DFT results

- orthorhombic magnesium silicon nitride (Pna21): hybrid DFT (HSE06) calculated band gap 5.57 eV [experiment: band gap 5.6 eV (X-ray emission and absorption)]
- O6 Se1 Zn3 (R-3): hybrid DFT (HSE06) calculated band gap 3.02 eV
- Cs4PbSnGe2 (I-4): hybrid DFT (HSE06) calculated band gap 1.16 eV
- Cd(OH)2 (cadmium(II) hydroxide) (P-3m1): hybrid DFT (HSE06) calculated band gap 3.43 eV [experiment: Cd(OH)2 (P-3m1): band gap 4.45 eV (nanostructure, 40 nm, optical absorption)]
- cubic CaGeO3 perovskite (Pm-3m): hybrid DFT (HSE06) calculated band gap 2.89 eV
- AcTaO4 (P21/c): hybrid DFT (HSE06) calculated band gap 5.16 eV
- TlAg14In7Ga6O28 (P-3): r2SCANh calculated band gap 1.48 eV
- Ag2 Ge1 Mg1 O4 (I-4): hybrid DFT (HSE06) calculated band gap 1.97 eV
- Cd1 Ga1 In1 S4 (I-4): hybrid DFT (HSE06) calculated band gap 2.94 eV [experiment: Cd1 Ga1 In1 S4 (phase not stated): band gap 2.58 eV (single crystal, 20 K, indirect, optical absorption edge)]
- Cu2Se (P21/c): DFT (r2SCAN) calculated band gap 0.30 eV [experiment: Cu2Se (phase not stated): band gap 1.4 eV (300 K, indirect)]
- Al5 Ni1 O1 Rh3 (I-4m2): DFT (r2SCAN) calculated band gap 0.00 eV
- InAlSe3 (P61): HSE06+D3 calculated band gap 2.65 eV